Q: What does r2SCAN+rVV10 give for AgAl4K2O8Rb [P212121]?
A: The volume is 13.8 Å³ per atom.

Q: What does r2SCAN give for B5MoOs4 [P-6m2]?
A: The volume is 10.5 Å³ per atom.

Experimentally, NbIrSi (Pnma) has a volume of 14.76 Å³/atom (diffraction).
Q: What does HSE06 give for NbIrSi [F-43m]?
A: The volume is 17.1 Å³ per atom.

Q: What does r2SCAN+rVV10 give for AsIn3Se3 [Cm]?
A: The volume is 29.2 Å³ per atom.